Calculated properties

formula; space group; system; measured; theory; remark; result
antifluorite lithium sulfide; Fm-3m, #225; Zn_Li, substitution level 1/32; -; GGA-PBEsol; doubtful: the moment doesn't fit the electron count, so bands are partly filled on this k-mesh; "net spin moment of the cell 0.704 μB; largest spin moment on one atom 0.025 μB"
trigonal W2Mo3AlN6; P3m1, #156; neutral V_Mo (site 3 of 3), 48-atom supercell, elemental reference states; -; PET-OMAD-S (machine-learned potential); -; defect formation energy 2.97 eV
LaSc2Al3; -; (110) film, about 12 Å thick (on the ordered crystal's own axes), with In for the outermost Al; -; HSE; -; work function 3.63 eV
Sr2ZnNSb; P21/m; neutral Sb-on-Zn antisite, 30-atom cell; -; HSE; -; "calculated widest gap near the Fermi level 0.448 eV; calculated gap between filled and empty levels 0.448 eV; net spin moment of the cell 1 μB; largest spin moment on one atom 0.177 μB"
MoPtPdNi; P4mm; -; -; GGA-PBEsol; -; "elastic constant C13 211.2 GPa; elastic constant C33 314.0 GPa; elastic constant C44 129.9 GPa; Poisson's ratio (Hill average) 0.327; longitudinal speed of sound in a polycrystal 5.251 km/s; transverse speed of sound in a polycrystal 2.663 km/s"
hexagonal Sc5As3; P6_3/mcm, #193; neutral As_i, 32-atom simulation cell; -; MS1; -; density of states within about 0.4 eV of the Fermi level 0.694 states/eV per atom
orthorhombic Yb3AgHg2Ge3; Amm2, #38; -; -; MACE-MPA-0 (machine-learned potential); -; bulk modulus 58 GPa
orthorhombic ZrMo2VS8; Pmm2, #25; Cl_S (next to 2 Mo and 1 V), substitution level 1/16; -; PBEsol+DMFT; -; "largest lasting moment of a d shell in the paramagnet 0.235 μB; largest instantaneous moment of a d shell 1.811 μB"
cubic PtAg7; Fm-3m, #225; neutral V_Pt, 32-atom simulation cell; -; GGA-PBEsol; -; density of states within about 0.4 eV of the Fermi level 0.274 states/eV per atom
monoclinic IrAu2Zn5; C2/m, #12; neutral B_i, 32-atom simulation cell; -; r²SCAN; -; largest shift of a host atom 0.366 Å
tetragonal Cd5Se3Te2(100) slab; I-4m2, #119; 8.8 Å thick; CdSe0.6Te0.4 (hexagonal, P63mc): band gap = 1.55 eV (film, optical absorption); HSE; -; calculated smallest direct gap 1.996 eV
tetragonal NbCo4Al5(110) slab; P4/mmm, #123; 6.0 Å thick; -; r²SCAN; -; work function 4.68 eV